DFT results

1. SrCo₂GeO₆ [R3̄]: r2SCAN+U calculated smallest direct gap 3.45 eV
2. monoclinic Cu2SiS3 [Cc]: DFT-HSE06 calculated smallest direct gap 2.46 eV; vs measured: band gap = 2.56 eV (powder)
3. gadolinium scandate (GdScO₃) [Pnma]: DFT-HSE06 calculated smallest direct gap 6.18 eV, calculated E_g^SOC 6.16 eV
4. AuRuF₇ [P2₁/c]: r2SCAN+rVV10 calculated smallest direct gap 0.81 eV
5. K₂Ge₂Te₃ [P2₁3]: DFT-HSE06 calculated smallest direct gap 2.25 eV, calculated E_g^SOC 2.11 eV
6. ordered Mg₀.₂₅Hg₀.₂₅Zn₀.₅Te [I4̄2m]: DFT-HSE06 calculated smallest direct gap 1.88 eV
7. MnWN₂ [P6₃/mmc]: DFT-HSE06 calculated smallest direct gap 1.69 eV
8. scandium fluoride (ScF₃) [P6₃22]: DFT-HSE06 calculated smallest direct gap 9.14 eV
9. perovskite SrHfS3 [Pnma]: r2SCANh calculated smallest direct gap 1.57 eV, calculated E_g^SOC 1.56 eV, D_calc 5.28 g/cm³, energy above the convex hull of competing phases -20 meV atom⁻¹
10. C14H6N6Se [P1]: DFT-HSE06 calculated smallest direct gap 1.32 eV
11. Ag₂Cu₂O₃ [I4₁/amd]: DFT-HSE06 calculated smallest direct gap 2.34 eV, D_calc 6.91 g/cm³, energy above the convex hull of competing phases 8 meV atom⁻¹; vs measured: Ag2Cu2O3 (I41/amd): optical gap = 2.2 eV (direct, RF magnetron sputtered film)
12. LaScN₂ [P4/nmm]: DFT-r2SCAN calculated smallest direct gap 0.48 eV
13. ordered Mg₀.₅Zn₀.₅O [P3m1]: DFT-HSE06 calculated smallest direct gap 3.54 eV; vs measured: Mg0.5Zn0.5O (alloy, P63mc): band gap = 4.5 eV (film)
14. zircon-type yttrium phosphate: DFT-HSE06 calculated smallest direct gap 8.10 eV; vs measured: optical gap = 8.55 eV (powder, 7 K, exciton peak in VUV luminescence excitation spectrum)
15. NaFe₄N₄ [P1]: DFT-r2SCAN calculated smallest direct gap 0.37 eV
16. SbSiSe₄ [P1̄]: r2SCAN+rVV10 calculated smallest direct gap 1.06 eV
17. CoAl₂TiO₆ [P6₃mc]: r2SCAN+U calculated smallest direct gap 3.00 eV
18. lanthanum nickel manganite (La₂NiMnO₆) [C2]: r2SCAN+U calculated smallest direct gap 2.11 eV
19. Na₂Sn₂Se₃ [C2/c]: DFT-HSE06 calculated smallest direct gap 2.01 eV, calculated E_g^SOC 1.80 eV
20. CoAlB₃O₇(OH) [P2₁/m]: DFT-HSE06 calculated smallest direct gap 4.40 eV
21. LaIBr [R3m]: DFT-HSE06 calculated smallest direct gap 1.48 eV, calculated E_g^SOC 0.76 eV
22. Ca₂ZrO₃ [P6₃/mmc]: DFT-r2SCAN calculated smallest direct gap 0.95 eV
23. ScIn₃O₆ [P1̄]: DFT-r2SCAN calculated smallest direct gap 2.63 eV
24. Ga2GeSi2Te3 [R3m]: DFT-HSE06 calculated smallest direct gap 0.82 eV, calculated E_g^SOC 0.42 eV
25. Ti₂WO₇ [P2₁]: r2SCAN+rVV10 calculated smallest direct gap 2.64 eV
26. barium nitride (Ba₃N₂) [R3̄c]: DFT-r2SCAN calculated smallest direct gap 0.36 eV
27. Bi₂ZnO₆ [P4₂/mnm]: DFT-HSE06 calculated smallest direct gap 0.60 eV; vs measured: optical gap = 1.7 eV (diffuse reflectance)
28. CaCSbF [Immm]: DFT-r2SCAN calculated smallest direct gap 0.58 eV
29. Y2ZrGeTe6 [C2]: r2SCAN+rVV10 calculated smallest direct gap 1.10 eV
30. LaAl₇V₆O₁₈ [R3̄]: DFT-HSE06 calculated smallest direct gap 3.45 eV, D_calc 4.97 g/cm³, energy above the convex hull of competing phases 108 meV atom⁻¹
31. Ga₂SiTe [I4̄2d]: DFT-HSE06 calculated smallest direct gap 1.55 eV
32. Al2GeSiTe6 [Cc]: r2SCAN+rVV10 calculated smallest direct gap 1.48 eV